{"formula": "rhombohedral silver chromium disulfide", "sg": "R3m, rhombohedral", "case": "+1.5% [1-100] uniaxial strain", "xc": "GGA-PBE", "largest local spin magnetic moment μ_spin [μ_B]": 3.229, "expt.": "AgCrS2 (R3m): ordered moment 2.66 μB (for Cr, at 1.5 K, by neutron diffraction, on a powder)"}
{"formula": "cubic GaAlO3", "sg": "Pm-3m, cubic", "xc": "r2SCAN meta-GGA", "mean atomic volume [A^3/atom]": 10}
{"formula": "cubic nickel(II) oxide", "sg": "F-43m, cubic", "xc": "rigid-ion Morse (force field)", "bulk elastic modulus [GPa]": 143, "expt.": "NiO (Fm-3m): bulk modulus 185 GPa (from the lattice parameter under pressure)"}
{"formula": "tetragonal HfWO5", "sg": "I4mm, tetragonal", "xc": "GGA-PBE", "calculated band gap [eV]": 1.6}
{"formula": "hexagonal strontium disilicide", "sg": "P6/mmm, hexagonal", "xc": "PET-OMAD-S (machine-learned potential)", "bulk elastic modulus [GPa]": 51, "expt.": "SrSi2 (SrSi2 type, P4332): bulk modulus 50.3 GPa"}
{"formula": "CaH2O2", "case": "2D sheet", "xc": "GGA-PBE", "height difference Δz between the highest and lowest atoms [angstrom]": 4.217, "lattice parameter a [angstrom]": 3.630, "average distance from the Ca site to its 6 nearest neighbors [angstrom]": 2.386}
{"formula": "orthorhombic SnMgSSe", "sg": "Pmm2, orthorhombic", "xc": "PET-OMat-S (machine-learned potential)", "mean atomic volume [A^3/atom]": 25}
{"formula": "orthorhombic Co3Ni2Si10", "sg": "Immm, orthorhombic", "case": "+1.2% [100] uniaxial strain", "xc": "GGA-PBE", "distance from nickel to the furthest atom in its first coordination sphere [angstrom]": 2.378, "mean transverse strain ε_trans [%]": -0.329}